ZnSbO<sub>2</sub>Cl in P2<sub>1</sub>/c, ISPIN = 1; r2SCAN+rVV10; computed smallest direct gap 3.40 eV
scheelite-type KTcO<sub>4</sub>; HSE06 hybrid DFT; computed smallest direct gap 4.77 eV; computed E<sub>g</sub> (with SOC) 4.77 eV
LuAlO<sub>3</sub> in Pnma; HSE06 hybrid DFT; computed smallest direct gap 7.76 eV
TaSbO4 in Pnna; HSE06 hybrid DFT; computed smallest direct gap 4.17 eV [experiment: TaSbO4 (Pna21): band gap = 3.7 eV (powder, diffuse reflectance)]